First-principles data

When CsO3I (R3m) is measured, the band gap is 4.2 eV (powder).
Task: estimate the AM05 result for CsO3I (space group R3m).
Answer: computed band gap Eg 3.12 eV

Experiment gives unstrained ZrS (NaCl type, Fm-3m) a band gap of 0 eV (a metal, no gap).
Task: estimate the GGA-PBEsol result for ZrS (space group P4/nmm) (-1% uniaxial strain along [100]).
Answer: computed band gap Eg 0.00 eV

Task: estimate the r2SCAN+SOC result for trigonal InNbZrC (space group No. 164).
Answer: computed band gap Eg 0.00 eV

Q: What does B1WC give for orthorhombic CCl2F2 (space group No. 43) (external pressure of 2 GPa)?
A: The computed band gap Eg is 7.36 eV.

Q: What does HSE give for TiAl2 (space group Cmmm) (+2.25% biaxial strain in the (100) plane)?
A: The computed band gap Eg is 0.00 eV.

Q: What does DD-PBE0 give for rhombohedral AlLaSe3 (space group No. 167)?
A: The computed band gap Eg is 1.11 eV.

Task: estimate the GGA-PBEsol result for hexagonal TiHfAsP (space group No. 186).
Answer: computed band gap Eg 0.00 eV

As measured, Ga0.2In0.8Sb (alloy, F-43m) has a band gap of 0.23 eV (polycrystal, 300 K, electrical and optical).
Task: estimate the HSE result for tetragonal GaIn4Sb5 (space group No. 82).
Answer: computed band gap Eg 0.34 eV

Task: estimate the HSE06+D3(BJ) result for C5H10N2O6 (space group P21) (at 8 GPa).
Answer: computed band gap Eg 6.44 eV

Q: What does HSE give for hexagonal Au2Ni7 (space group No. 189)?
A: The computed band gap Eg is 0.00 eV.

When unstrained Nb2Sr2O7 (layered perovskite, Cmc21) is measured, the band gap is 3.9 eV.
Q: What does HSE give for layered perovskite Nb2Sr2O7 (space group No. 36) (uniaxially strained by -2.4% along [001], zero transverse strain)?
A: The computed band gap Eg is 4.10 eV.

Task: estimate the DD-PBE0 result for monoclinic AuAgRb2Cs2P2 (space group No. 5) (applied [010]–[100] shear of +1.2%).
Answer: computed band gap Eg 1.78 eV